First-principles data

Within rVV10, Nb1 Re1 S8 Zr2 in Imm2, no. 44 (-1.5% axial strain in the [001] direction) is found to have a volume per atom of 20.7 A^3/atom.
Ir2 V3 in P4/mmm, no. 123 was studied in PET-OMAD-S (machine-learned potential), where its volume per atom equals 13.3 A^3/atom.
Ca1 In1 Ir1 Sn1 in Cmc2_1, no. 36 (2 GPa) was studied in HISS, where its volume per atom equals 21.6 A^3/atom.
Within PBEsol, Au2 Cr1 Pd9 in I4/mmm, no. 139 (I4/mmm ordering, 67% unlike pairs) is found to have a volume per atom of 14.9 A^3/atom.
Within MACE-MPA-0 (machine-learned potential), Al3 Mo2 Nb4 in P-3m1, no. 164 is found to have a volume per atom of 16.4 A^3/atom.
Mn2CoSi in I4/mmm was studied in LDA, where its volume per atom equals 10.4 A^3/atom.
Within PBEsol, YB6 in Pm-3m is found to have a volume per atom of 9.7 A^3/atom.
Al2 Cl2 S1 Se1 in Pm, no. 6 was studied in r²SCAN+D4, where its volume per atom equals 24.6 A^3/atom.
Al4 In2 N5 P1 in P3m1, no. 156 was studied in MACE-MPA-0 (machine-learned potential), where its volume per atom equals 13.6 A^3/atom.
Within PET-MAD-S 1.6 (machine-learned potential), rock-salt InP in Fm-3m, no. 225 ((001) in-plane biaxial strain of -1.5%) is found to have a volume per atom of 20.2 A^3/atom. In the lab, unstrained InP (F-43m) shows a volume of 25.41 Å³/atom (diffraction).
Within GFN1-xTB (tight binding), Ag6 Cu1 in R-3, no. 148 is found to have a volume per atom of 18.3 A^3/atom.
ScTaCoSi2 in C2/m was studied in r2SCAN, where its volume per atom equals 14.7 A^3/atom.
Within LDA, Cd1 S1 in P6_3mc, no. 186 is found to have a volume per atom of 24.2 A^3/atom. Experimentally, Cd1 S1 (F-43m) has a volume of 24.81 Å³/atom (diffraction).
Au6 Si1 in R-3, no. 148 was studied in PBEsol, where its volume per atom equals 16.8 A^3/atom.
Within r2SCAN, Be2 Hg2 Mg1 Se5 in I-4m2, no. 119 is found to have a volume per atom of 23.5 A^3/atom.
Within r²SCAN+D3(BJ), C4H8N3O4As in P1, no. 1 (2 GPa) is found to have a volume per atom of 8.7 A^3/atom.
In2B2NAs3 in Amm2 (at 9 GPa) was studied in HSEsol, where its volume per atom equals 15.5 A^3/atom.
Within r2SCAN, Mo6 W1 in I4/mmm, no. 139 is found to have a volume per atom of 15.7 A^3/atom.
Within SCAN+rVV10, Ti2TaCu6 in P6/mmm is found to have a volume per atom of 12.9 A^3/atom.
C6H4N2O4 in P21/c was studied in rVV10, where its volume per atom equals 10.1 A^3/atom. In experiments on it, the volume is 10.42 Å³/atom (diffraction).
Within PBEsol, Fe2 Ga3 In1 Se8 in C2, no. 5 (ferromagnetically ordered) is found to have a volume per atom of 24.2 A^3/atom.
Within r2SCAN, Tl4Se5Te in I4/m is found to have a volume per atom of 28.0 A^3/atom.
Within PET-OMat-S (machine-learned potential), Ge6 Hf4 Ni7 in Im-3m, no. 229 (2.5 GPa) is found to have a volume per atom of 14.3 A^3/atom.
Within optB88-vdW, Cu1 Y1 in Cmcm, no. 63 is found to have a volume per atom of 21.6 A^3/atom.
Within PBEsol, Ga1 In2 Zr1 in I4/mmm, no. 139 is found to have a volume per atom of 20.1 A^3/atom.
Bi8 Te3 in R-3m, no. 166 (4 GPa) was studied in r2SCAN, where its volume per atom equals 32.8 A^3/atom.
Within PET-OMat-S+D3(BJ) (machine-learned potential), C3H6N8 in P-1 (+1% biaxial strain in the (001) plane) is found to have a volume per atom of 8.9 A^3/atom. In the lab, unstrained C3H6N8 (P-1) shows a volume of 8.57 Å³/atom (150 K, diffraction).
Within PBEsol, Al3 Ba2 In5 in P-4m2, no. 115 (0.5 GPa) is found to have a volume per atom of 26.3 A^3/atom.
Within PBEsol, Be3 Pb3 S2 Se4 in Cm, no. 8 (+1.5% axial strain in the [010] direction) is found to have a volume per atom of 24.5 A^3/atom.
CrS2 in Fmm2 was studied in rev-vdW-DF2, where its volume per atom equals 16.2 A^3/atom.
Within PBEsol, NaNbS2 in P-6m2 (-2% biaxial strain in the (0001) plane) is found to have a volume per atom of 17.1 A^3/atom. Measurements on unstrained NaNbS2 (P63/mmc) find a volume of 17.81 Å³/atom (diffraction).
Nb1 Pt3 Se6 Te2 in P3m1, no. 156 was studied in r²SCAN+D3(BJ), where its volume per atom equals 22.6 A^3/atom.